DFT results

TaNb$_2$VN$_4$ (Pmm2, #25) ((001) biaxial strain, ε = +3%) was studied in PET-OMAD-S+D3(BJ) (machine-learned potential), where its E$_{strained}$ − E$_{unstrained}$ equals 37.76 meV/atom and its mean biaxial stress (tension positive) equals 19.67 GPa.
Within MACE-MPA-0 (machine-learned potential), WCo$_4$Pt (F$\bar{4}$3m, #216) is found to have a formation energy per atom of -0.1 eV/atom.
Within MACE-MPA-0+D3(BJ) (machine-learned potential), As$_4$SO$_7$ (P$\bar{1}$, #2) is found to have a formation energy per atom of -1.1 eV/atom.
Nb2Re2S5Te3 (P3m1) was studied in DFT (LDA), where its mean density of states in a window of roughly ±0.4 eV centred on E$_F$ equals 0.742 states/eV per atom.
Within DFT-HSE06, Al4BN4As (R3m) is found to have a mean density of states in a window of roughly ±0.2 eV centred on E$_F$ of 0.081 states/eV per atom.
W3Ta2TiAl2 (Pm) was studied in DFT (LDA) (remark: doubtful: it includes the strain energy of another functional's geometry), where its formation energy per atom equals -0.1 eV/atom.
Heusler VNi$_2$Al was studied in DFT-r2SCAN, where its C$_{44}$ equals 121.5 GPa and its Hill-averaged Poisson ratio equals 0.351.
C9H8INO2S (P-1) (at 6 GPa) was studied in HSE06+D3(BJ) (remark: doubtful: the cell isn't fully relaxed; without LO-TO splitting), where its highest Γ-point phonon frequency equals 3228 cm⁻¹.
AuSnSb (F$\bar{4}$3m, #216) was studied in DFT-PBEsol, where its volume equals 25 Å³/atom.
Within DFT-HSE06, Pb$_2$CdBeSe$_4$ (P3m1, #156) is found to have a calculated smallest valence-to-conduction band gap at the same k-point of 1.558 eV.
NiOBr (Pmmn, #59) (lattice fixed to that of TiOBr) was studied in BEEF-vdW, where its net magnetization equals 0.3 μB/atom.
Cs$_2$KRbMg$_2$Cd$_2$Sb$_4$ (Fmm2, #42) (-1.2% uniaxial strain parallel to [100]) was studied in LAK, where its electron band mass equals 0.18 m0.
Pt$_6$Ga$_8$Si (R$\bar{3}$, #148) was studied in PET-MAD-S 1.6 (machine-learned potential), where its volume equals 16 Å³/atom.
CGa4I6O (R3m) (at 1 GPa) was studied in DFT (LDA), where its volume equals 29 Å³/atom.
Cr$_3$Ge (Fm$\bar{3}$m, #225) ((111) biaxial strain, ε$_∥$ = +1%, ε$_⊥$ = 0) was studied in DFT-r2SCAN, where its net magnetization equals 0.5 μB/atom.
Within MACE-MPA-0 (machine-learned potential), L12 TiPd$_3$ (Pm$\bar{3}$m, #221) is found to have a formation energy per atom of -0.6 eV/atom. In experiments on TiPd3 (P63/mmc), the formation enthalpy is -260 kJ/mol.
ZnHg$_4$Se$_2$Te$_3$ (I$\bar{4}$m2, #119) ((001) biaxial strain, ε = +0.5%) was studied in DFT-r2SCAN, where its strain along the (001) plane normal equals -0.679 %.
Mn$_5$FeCo$_6$ (Cmmm, #65) was studied in MACE-MPA-0 (machine-learned potential), where its G$_{Hill}$ equals 97.09 GPa, its aggregate Young's modulus Y (VRH) equals 246.6 GPa, its Hill-averaged Poisson ratio equals 0.270, its polycrystalline longitudinal sound velocity equals 6.206 km s⁻¹, its shear sound speed (polycrystalline) equals 3.485 km s⁻¹ and its Debye temperature (elastic) equals 506.6 K.
copper metavanadate (P$\bar{1}$, #2) ((001) biaxial strain, ε = -0.8%) was studied in DFT-PBEsol, where its net magnetization equals 0.1 μB/atom.
Rb$_3$KCu$_2$As$_2$ (Pm, #6) was studied in DFT-r2SCAN, where its electron band mass equals 0.33 m0.
Au$_4$Ga$_3$Bi$_3$ (P3m1, #156) was studied in DFT-HSE06, where its mean density of states in a window of roughly ±0.2 eV centred on E$_F$ equals 0.340 states/eV per atom.
FeCo2Ga (Fm-3m) (-0.8% biaxial strain in the (001) plane) was studied in DFT-PBEsol, where its volume equals 11 Å³/atom. Measurements on unstrained FeCo2Ga (Fm-3m) find a volume of 11.80 Å³/atom (diffraction).
Pt$_3$Pd$_2$In (Fddd, #70) (at p = 2.5 GPa) was studied in DFT-r2SCAN, where its first-shell In bond distance (max.) equals 2.846 Å and its relative volume change equals -1.154 %.
Within SevenNet-l3i5 (machine-learned potential), Pb2AlNbO6 (Fm-3m) (on the lattice of Ba2AlNbO6) is found to have a polycrystalline longitudinal sound velocity of 5.317 km s⁻¹, a shear sound speed (polycrystalline) of 2.861 km s⁻¹ and a Debye temperature (elastic) of 402.9 K.